GGA-PBEsol gives AuCu₂Ag in #156 (-2.4% equibiaxial strain in (101̄0)) a lattice parameter c of 8.517 angstrom, a crystal density of 12.75 g/cc, an avg. NN distance rNN of 2.540 angstrom, a shortest Ag–neighbor distance in the first coordination shell of 2.638 angstrom and a first-shell Ag bond distance (max.) of 2.894 angstrom.
PBE+D3(BJ) gives ditantalum pentoxide in #11 (remark: doubtful) a lattice parameter c of 6.903 angstrom and a conventional unit cell angle β of 90.42 °.
GGA-PBEsol predicts that Al₂Ta₃C₃Si₂ in #160 (+1.5% equibiaxial strain in (101̄0)) has a lattice parameter c of 47.33 angstrom, a crystal density of 8.792 g/cc, an avg. NN distance rNN of 2.235 angstrom, a shortest C–neighbor distance in the first coordination shell of 2.046 angstrom, a first-shell C bond distance (max.) of 2.272 angstrom and an out-of-plane strain ε⊥ for the (101̄0) orientation of -0.751 %.
GGA-PBEsol predicts that NbCuKN₂ in #115 (+1.6% equibiaxial strain in (100)) has a lattice parameter c of 6.323 angstrom, a crystal density of 4.343 g/cc, an avg. NN distance rNN of 2.213 angstrom, a shortest K–neighbor distance in the first coordination shell of 2.874 angstrom, a first-shell K bond distance (max.) of 3.174 angstrom and an out-of-plane strain ε⊥ for the (100) orientation of -1.132 %.
GGA-PBE gives NbNaS₂ in #194 (-1.2% equibiaxial strain in (101̄0)) a lattice parameter c of 14.09 angstrom, a crystal density of 4.214 g/cc, an avg. NN distance rNN of 2.572 angstrom, a shortest Nb–neighbor distance in the first coordination shell of 2.500 angstrom, a first-shell Nb bond distance (max.) of 2.514 angstrom and an out-of-plane strain ε⊥ for the (101̄0) orientation of 0.661 %. In the lab, unstrained NbNaS2 (P63/mmc) shows a = 3.366, c = 14.52 Å (diffraction).
r²SCAN gives tetragonal lead(II) titanate in #99 (remark: doubtful) a lattice parameter c of 4.363 angstrom. In experiments on it, a = 3.902, c = 4.147 Å (tetragonal).
r²SCAN predicts that Al₂ScYO₆ in #164 (-1.2% equibiaxial strain in (101̄0)) has a lattice parameter c of 11.34 angstrom, a crystal density of 4.316 g/cc, an avg. NN distance rNN of 1.906 angstrom, a shortest Y–neighbor distance in the first coordination shell of 2.213 angstrom, a first-shell Y bond distance (max.) of 2.221 angstrom and an out-of-plane strain ε⊥ for the (101̄0) orientation of 1.195 %.
GGA-PBEsol gives ZnCdLi₂F₆ in #146 (uniaxially strained by +1.6% along [112̄0]) a lattice parameter c of 14.01 angstrom, a crystal density of 4.543 g/cc, an avg. NN distance rNN of 1.976 angstrom, a shortest Zn–neighbor distance in the first coordination shell of 2.006 angstrom, a first-shell Zn bond distance (max.) of 2.100 angstrom and an average transverse strain of -0.502 %.
GGA-PBEsol gives CrNbS2O10 in P4 (+3% uniaxial strain along [100]) a lattice parameter c of 3.807 angstrom, a crystal density of 3.775 g/cc, an avg. NN distance rNN of 1.581 angstrom, a shortest Nb–neighbor distance in the first coordination shell of 1.895 angstrom, a first-shell Nb bond distance (max.) of 2.082 angstrom and an average transverse strain of -0.292 %.
rVV10 predicts that CdCl2-type CoCl2 in R-3m (-0.8% uniaxial strain along [11-20]) has a lattice parameter c of 17.08 angstrom, a crystal density of 3.464 g/cc, an avg. NN distance rNN of 2.449 angstrom, a shortest Cl–neighbor distance in the first coordination shell of 2.449 angstrom, a first-shell Cl bond distance (max.) of 2.461 angstrom and an average transverse strain of 0.250 %. In the lab, unstrained CoCl2 (CdCl2 type, R-3m) shows a = 3.553, c = 17.41 Å (298 K) and a density of 3.356 g/cm³.
GGA-PBEsol predicts that Ta₂SrBaO₆ in #123 (uniaxially strained by +0.8% along [100]) has a lattice parameter c of 8.088 angstrom, a crystal density of 8.483 g/cc, an avg. NN distance rNN of 2.186 angstrom, a shortest Ta–neighbor distance in the first coordination shell of 1.997 angstrom, a first-shell Ta bond distance (max.) of 2.047 angstrom and an average transverse strain of -0.191 %.
GGA-PBEsol gives defect chalcopyrite CdGa2Te4 in I-4 (+2% biaxial strain in the (100) plane) a lattice parameter c of 12.03 angstrom, a crystal density of 5.654 g/cc, an avg. NN distance rNN of 2.668 angstrom, a shortest Cd–neighbor distance in the first coordination shell of 2.821 angstrom, a first-shell Cd bond distance (max.) of 2.822 angstrom and an out-of-plane strain ε⊥ for the (100) orientation of -2.023 %. As measured, unstrained CdGa2Te4 (defect chalcopyrite, I-4) has a density of 5.77 g/cm³. As measured, unstrained CdGa2Te4 (thiogallate, I-4) has a = 6.093, c = 11.81 Å.
GGA-PBE predicts that ordered Mg₀.₂₅Zn₀.₇₅O in #121 (+0.75% equibiaxial strain in (100)) has a lattice parameter c of 9.309 angstrom, a crystal density of 4.771 g/cc, an avg. NN distance rNN of 1.995 angstrom, a shortest O–neighbor distance in the first coordination shell of 1.986 angstrom, a first-shell O bond distance (max.) of 2.010 angstrom and an out-of-plane strain ε⊥ for the (100) orientation of -1.121 %.
rVV10 predicts that FeTiI₆ in #146 (remark: doubtful) has a lattice parameter c of 19.67 angstrom.
GGA-PBEsol predicts that TiNbSn₂O₆ in #107 (remark: doubtful) has a lattice parameter c of 8.302 angstrom and an average Nb-site bond length (5 nearest neighbors) of 1.980 angstrom.
GGA-PBEsol gives Ba₂PCl in #166 (uniaxially strained by -0.8% along [112̄0]) a lattice parameter c of 22.41 angstrom, a crystal density of 4.186 g/cc, an avg. NN distance rNN of 3.182 angstrom, a shortest Ba–neighbor distance in the first coordination shell of 3.130 angstrom, a first-shell Ba bond distance (max.) of 3.349 angstrom and an average transverse strain of 0.260 %. In the lab, unstrained Ba2PCl (R-3m) shows a = 4.631, c = 22.71 Å (diffraction). In the lab, unstrained Ba2PCl (anti-α-NaFeO2 type, R-3m) shows a density of 4.01 g/cm³.
GGA-PBE gives SnCdF₆ in #148 a lattice parameter c of 14.76 angstrom, a crystal density of 4.226 g/cc, an avg. NN distance rNN of 2.032 angstrom, a shortest Cd–neighbor distance in the first coordination shell of 2.256 angstrom and a first-shell Cd bond distance (max.) of 2.256 angstrom. In experiments on it, a = 5.37, c = 14.47 Å (diffraction).
GGA-PBEsol gives Zn₂VSc in #123 (antiferromagnetic order between adjacent (100) planes) a lattice parameter c of 5.818 angstrom, a crystal density of 6.107 g/cc and an avg. NN distance rNN of 2.675 angstrom.
GGA-PBE gives Ti₂SnBa₃O₉ in #123 (-0.5% equibiaxial strain in (100)) a lattice parameter c of 12.13 angstrom, a crystal density of 6.352 g/cc, an avg. NN distance rNN of 2.172 angstrom, a shortest Sn–neighbor distance in the first coordination shell of 2.029 angstrom, a first-shell Sn bond distance (max.) of 2.122 angstrom and an out-of-plane strain ε⊥ for the (100) orientation of 0.356 %.
GGA-PBE gives ordered Ge₀.₇₅Si₀.₂₅ in #160 (-3% equibiaxial strain in (101̄0)) a lattice parameter c of 19.12 angstrom, a crystal density of 4.647 g/cc, an avg. NN distance rNN of 2.402 angstrom, a shortest Ge–neighbor distance in the first coordination shell of 2.380 angstrom, a first-shell Ge bond distance (max.) of 2.460 angstrom and an out-of-plane strain ε⊥ for the (101̄0) orientation of 1.502 %.
GGA-PBE gives Sr2HfSnO6 in P4/m (+0.8% uniaxial strain along [100]) a lattice parameter c of 4.172 angstrom, a crystal density of 6.772 g/cc, an avg. NN distance rNN of 2.195 angstrom, a shortest Sn–neighbor distance in the first coordination shell of 2.073 angstrom, a first-shell Sn bond distance (max.) of 2.086 angstrom and an average transverse strain of -0.195 %.
LDA gives Zr₄HfCN₄ in #166 (+1% equibiaxial strain in (112̄0)) a lattice parameter c of 39.74 angstrom, a crystal density of 8.549 g/cc, an avg. NN distance rNN of 2.261 angstrom, a shortest Zr–neighbor distance in the first coordination shell of 2.262 angstrom, a first-shell Zr bond distance (max.) of 2.328 angstrom and an out-of-plane strain ε⊥ for the (112̄0) orientation of -0.660 %.
GGA-PBE predicts that Au₄Cr in #87 (uniaxially strained by +0.5% along [100]) has a lattice parameter c of 4.073 angstrom, a crystal density of 16.02 g/cc, an avg. NN distance rNN of 2.876 angstrom, a shortest Cr–neighbor distance in the first coordination shell of 2.886 angstrom, a first-shell Cr bond distance (max.) of 2.926 angstrom and an average transverse strain of -0.205 %.
GGA-PBEsol predicts that In2GaBAs4 in I-4 (-2% biaxial strain in the (100) plane) has a lattice parameter c of 10.83 angstrom, a crystal density of 5.786 g/cc, an avg. NN distance rNN of 2.264 angstrom, a shortest As–neighbor distance in the first coordination shell of 2.087 angstrom, a first-shell As bond distance (max.) of 2.090 angstrom and an out-of-plane strain ε⊥ for the (100) orientation of 1.889 %.
GGA-PBEsol predicts that ordered Zn₀.₅Hg₀.₅S in #115 (uniaxially strained by -0.75% along [100]) has a lattice parameter c of 5.718 angstrom, a crystal density of 6.220 g/cc, an avg. NN distance rNN of 2.382 angstrom, a shortest S–neighbor distance in the first coordination shell of 2.332 angstrom, a first-shell S bond distance (max.) of 2.531 angstrom and an average transverse strain of 0.249 %.
GGA-PBEsol predicts that InAl3O6 in R3 (+1.5% biaxial strain in the (11-20) plane) has a lattice parameter c of 13.52 angstrom, a crystal density of 5.011 g/cc, an avg. NN distance rNN of 1.904 angstrom, a shortest O–neighbor distance in the first coordination shell of 1.865 angstrom, a first-shell O bond distance (max.) of 2.083 angstrom and an out-of-plane strain ε⊥ for the (112̄0) orientation of -1.002 %.
GGA-PBEsol gives Pt6AgZn in P4/mmm (-1% uniaxial strain along [100]) a lattice parameter c of 7.835 angstrom, a crystal density of 18.74 g/cc, an avg. NN distance rNN of 2.725 angstrom, a shortest Pt–neighbor distance in the first coordination shell of 2.710 angstrom, a first-shell Pt bond distance (max.) of 2.817 angstrom and an average transverse strain of 0.420 %.
GGA-PBEsol gives Ti3Ta2Al11 in P4mm (+3.6% uniaxial strain along [100]) (remark: doubtful) a lattice parameter c of 16.42 angstrom.
GGA-PBE gives GaAlO3 in R-3 (+2.4% biaxial strain in the (10-10) plane) a lattice parameter c of 13.73 angstrom, a crystal density of 4.941 g/cc, an avg. NN distance rNN of 1.912 angstrom, a shortest Al–neighbor distance in the first coordination shell of 1.891 angstrom, a first-shell Al bond distance (max.) of 2.014 angstrom and an out-of-plane strain ε⊥ for the (101̄0) orientation of -1.556 %.
GGA-PBE gives Pb₂MnCa in #119 (+2% equibiaxial strain in (001)) (remark: doubtful) a lattice parameter c of 20.25 angstrom.
GGA-PBEsol predicts that MgSr₄Li in #97 (+1.5% equibiaxial strain in (100)) has a lattice parameter c of 7.039 angstrom, a crystal density of 2.453 g/cc, an avg. NN distance rNN of 3.596 angstrom, a shortest Sr–neighbor distance in the first coordination shell of 3.634 angstrom, a first-shell Sr bond distance (max.) of 4.588 angstrom and an out-of-plane strain ε⊥ for the (100) orientation of -1.866 %.
GGA-PBE gives Al₃CuAg in #160 (remark: doubtful) a lattice parameter c of 33.15 angstrom.